DFT results

Q: What does r2SCAN give for ZnCu₂SiSe₂Te₂ (space group #42) (-2% uniaxial strain along [001])?
A: The unit cell dimension a is 8.161 Å, the b-axis lattice constant is 8.272 Å, the cell parameter along the c axis is 11.23 Å, the calculated density is 5.554 g cm⁻³, the mean distance to the closest neighbouring atom is 2.429 Å and the minimum first-shell coordination distance d_min of Cu is 2.410 Å.

Q: What does r2SCAN give for ScInAlN3 (space group P3m1)?
A: The unit cell dimension a is 3.129 Å, the cell parameter along the c axis is 7.645 Å, the calculated density is 5.860 g cm⁻³, the mean distance to the closest neighbouring atom is 2.178 Å, the minimum first-shell coordination distance d_min of In is 2.277 Å and the longest In–neighbour distance in the first coordination sphere is 2.311 Å.

Task: estimate the r2SCAN result for PbHfSr₄O₈ (space group #10).
Answer: unit cell dimension a 6.111 Å, b-axis lattice constant 3.419 Å, cell parameter along the c axis 10.21 Å, calculated density 6.725 g cm⁻³, mean distance to the closest neighbouring atom 2.245 Å and ∠(a, c) of the conventional cell 90.50 deg

In the lab, Cu2GeTe3 (phase not stated) shows a density of 5.92 g/cm³.
Q: What does r2SCAN give for Cu₂GeTe₃ (space group #8)?
A: The unit cell dimension a is 7.316 Å, the b-axis lattice constant is 12.65 Å, the cell parameter along the c axis is 4.294 Å, the calculated density is 6.013 g cm⁻³, the mean distance to the closest neighbouring atom is 2.565 Å and the mean separation ⟨d⟩ between germanium and its 4 closest neighbors is 2.664 Å.

As measured, SiC (R3m) has a = 3.08, c = 37.7 Å (15-layer polytype) and a density of 3.21 g/cm³ (15R).
Task: estimate the HSE06 result for 15R-SiC (space group R3m).
Answer: unit cell dimension a 3.073 Å, cell parameter along the c axis 37.70 Å, calculated density 3.238 g cm⁻³, mean distance to the closest neighbouring atom 1.882 Å, minimum first-shell coordination distance d_min of Si 1.880 Å and longest Si–neighbour distance in the first coordination sphere 1.891 Å

Measurements on GeTe (R3m) at ambient pressure find a density of 6.14 g/cm³. Measurements on GeTe (rhombohedral, R3m) at ambient pressure find a = 4.156, c = 10.663 Å (hexagonal axes).
Q: What does r2SCAN give for alpha-GeTe (space group #160) (at 1 GPa)?
A: The unit cell dimension a is 4.167 Å, the cell parameter along the c axis is 10.82 Å, the calculated density is 6.129 g cm⁻³, the mean distance to the closest neighbouring atom is 2.809 Å, the minimum first-shell coordination distance d_min of Te is 2.809 Å and the longest Te–neighbour distance in the first coordination sphere is 3.232 Å.

As measured, FeS2 (pyrite, Pa-3) at ambient pressure has a = 5.418 Å and a density of 5 g/cm³ (specific gravity).
Q: What does r2SCAN give for pyrite FeS₂ (at 10 GPa)?
A: The unit cell dimension a is 5.303 Å, the calculated density is 5.344 g cm⁻³, the mean distance to the closest neighbouring atom is 2.157 Å, the minimum first-shell coordination distance d_min of S is 2.129 Å, the longest S–neighbour distance in the first coordination sphere is 2.215 Å and the ΔV/V is -5.453 %.

Measurements on FeSi (Pm-3m) find a = 2.77 Å (film, X-ray diffraction). Measurements on FeSi (cubic, P213) find a density of 6.1 g/cm³ (298 K).
Task: estimate the r2SCAN result for FeSi (space group #221).
Answer: unit cell dimension a 2.726 Å, calculated density 6.877 g cm⁻³, mean distance to the closest neighbouring atom 2.361 Å, minimum first-shell coordination distance d_min of Si 2.361 Å and longest Si–neighbour distance in the first coordination sphere 2.361 Å

Q: What does r²SCAN+D3(BJ) give for NbSnS2Se2 (space group P-6m2) (at 1.5 GPa)?
A: The unit cell dimension a is 3.504 Å, the cell parameter along the c axis is 12.04 Å, the calculated density is 5.625 g cm⁻³, the mean distance to the closest neighbouring atom is 2.597 Å, the minimum first-shell coordination distance d_min of Se is 2.681 Å and the longest Se–neighbour distance in the first coordination sphere is 2.681 Å.

Q: What does r2SCAN give for Z-phase CrTaN (space group #129) (-1.5% biaxial strain in the (001) plane)?
A: The unit cell dimension a is 2.950 Å, the cell parameter along the c axis is 7.439 Å, the calculated density is 12.67 g cm⁻³, the mean distance to the closest neighbouring atom is 2.107 Å, the minimum first-shell coordination distance d_min of Ta is 2.119 Å and the longest Ta–neighbour distance in the first coordination sphere is 2.343 Å.

Q: What does r2SCAN give for GaNi₂Y₂ (space group #71) (+1.5% biaxial strain in the (001) plane)?
A: The unit cell dimension a is 4.233 Å, the b-axis lattice constant is 5.404 Å, the cell parameter along the c axis is 8.141 Å, the calculated density is 6.507 g cm⁻³, the mean distance to the closest neighbouring atom is 2.637 Å and the minimum first-shell coordination distance d_min of Ni is 2.488 Å.

Task: estimate the r2SCAN result for Cu₄Cr (space group #12) (remark: doubtful: the cells may differ in a second way, such as a distortion that only some of them made, so their differences needn't come from the stated change).
Answer: unit cell dimension a 4.344 Å and b-axis lattice constant 2.499 Å